MoWCa<sub>2</sub>O<sub>6</sub> (No. 12) by r²SCAN+U => EFG tensor eigenvalue V<sub>zz</sub> for Ca -2.02 ×10²¹ V/m², η of the EFG at Ca 0.37, Ca quadrupolar coupling constant C<sub>Q</sub> (absolute value) 1.99 MHz, highest ν<sub>NQR</sub>(Ca) 0.420 MHz, EFG tensor eigenvalue V<sub>zz</sub> for W 14.0 ×10²¹ V/m², η of the EFG at W 0.30
ZnBa (No. 194) by r²SCAN+rVV10 => EFG tensor eigenvalue V<sub>zz</sub> for Ba 1.06 ×10²¹ V/m², η of the EFG at Ba 0.00, Ba quadrupolar coupling constant C<sub>Q</sub> (absolute value) 6.06 MHz, highest ν<sub>NQR</sub>(Ba) 3.03 MHz
MnF<sub>2</sub>·2H<sub>2</sub>O (No. 12) by r²SCAN+U+rVV10 shifted to the HSE06 gap => n(0) 1.48, high-frequency dielectric constant 2.19, index of refraction n for 589 nm light 1.49, static electronic birefringence 0.061, optical anisotropy Δn (589 nm) 0.060, Abbe number (ν<sub>d</sub>) 79
Nb3S4 (P-3m1) by r²SCAN+rVV10 => elastic constant C<sub>11</sub> 236 GPa, elastic constant C<sub>12</sub> 65.2 GPa, elastic constant C<sub>13</sub> 28.3 GPa, elastic constant C<sub>33</sub> 84.2 GPa, elastic constant C<sub>44</sub> 24.7 GPa, elastic constant C<sub>14</sub> -6.3 GPa
GaRhNb (No. 189) by DFT-r2SCAN => first-neighbor distance r(Rh–Ga) 2.62 angstrom, first-neighbor distance r(Nb–Rh) 2.71 angstrom
Rb2HgBr3Cl (Immm) by r²SCAN+rVV10 => formation energy relative to the convex hull 30 meV per atom, atomization energy per atom 2.61 eV per atom, density ρ 4.37 g/cm3, ΔH<sub>f</sub> (incl. SOC) -1.444 eV per atom
Zn<sub>4</sub>MgO<sub>5</sub> (No. 156) by DFT-HSE06 => calculated min. direct gap 2.73 eV, calculated SOC-corrected band gap 2.71 eV; vs observed: Zn0.8Mg0.2O (alloy, Fm-3m): smallest direct gap = 4.73 eV (film, abstract says band gap); Zn0.8Mg0.2O (alloy, wurtzite, P63mc): optical gap = 3.75 eV (film, 300 K, nominal composition, Mg fraction 0.1725 by EDX, Tauc plot of absorption)
Al<sub>4</sub>AuCu<sub>3</sub>La<sub>2</sub> (No. 115) by DFT-r2SCAN => DOS at E<sub>F</sub> 0.64 per eV per atom
Au<sub>3</sub>MgSr<sub>2</sub>Sb<sub>4</sub> (No. 115) by r²SCAN+rVV10 => electron occupation of the 5d subshell per gold atom 9.7, centre of gravity of the occupied Au 5d states with respect to the Fermi energy -5.32 eV, electron occupation of the 5s subshell per antimony atom 1.8, centre of gravity of the occupied Sb 5s states with respect to the Fermi energy -9.91 eV, electron occupation of the 5p subshell per antimony atom 4.1, centre of gravity of the occupied Sb 5p states with respect to the Fermi energy -3.60 eV
SrCuAu4Zn2 (R-3m) by DFT-r2SCAN => N(E<sub>F</sub>) with SOC 0.34 per eV per atom
Ni3RuGe2 (Pmc21) by DFT-r2SCAN => real part of the relative permittivity at 633 nm 2.0, absorptive part ε<sub>2</sub> of the complex permittivity for 633 nm light 23
Pd<sub>2</sub>TeO<sub>6</sub> (No. 136) by DFT-r2SCAN => interband contribution to ε<sub>2</sub> at 0.5 eV 62, interband contribution to ε<sub>2</sub> at 0.75 eV 32, interband contribution to ε<sub>2</sub> at 1 eV 27, interband contribution to ε<sub>2</sub> at 1.25 eV 19, interband contribution to ε<sub>2</sub> at 1.5 eV 12, interband contribution to ε<sub>2</sub> at 2 eV 4.1
K3Na(SO3)2 (P-3m1) by DFT-r2SCAN => average volume of potassium atoms by Bader partitioning 19.3 Å3, average volume of sodium atoms by Bader partitioning 8.3 Å3, average volume of sulfur atoms by Bader partitioning 14.9 Å3, average volume of oxygen atoms by Bader partitioning 16.4 Å3
Cs2LiNp2S6 (C2/m) by r²SCAN+rVV10 => first-neighbor distance r(Np–S) 2.64 angstrom, first-neighbor distance r(Li–S) 2.78 angstrom, first-neighbor distance r(Cs–S) 3.46 angstrom
RuMg<sub>2</sub>Y<sub>2</sub> (No. 139) by DFT-r2SCAN => absorption cross section per particle volume (C<sub>abs</sub>/V) for a small sphere immersed in water, 400 to 700 nm 19 μm²/μm³, absorption cross section per particle volume (C<sub>abs</sub>/V) for a small sphere immersed in water, 700 to 1350 nm 4.9 μm²/μm³
BiMg<sub>5</sub>La<sub>6</sub> (No. 65) by DFT-r2SCAN => La 5d PDOS at E<sub>F</sub> (states/eV/La atom) 1.14, La 4f PDOS at E<sub>F</sub> (states/eV/La atom) 0.096, Bi 6s PDOS at E<sub>F</sub> (states/eV/Bi atom) 0.015, Bi 6p PDOS at E<sub>F</sub> (states/eV/Bi atom) 0.19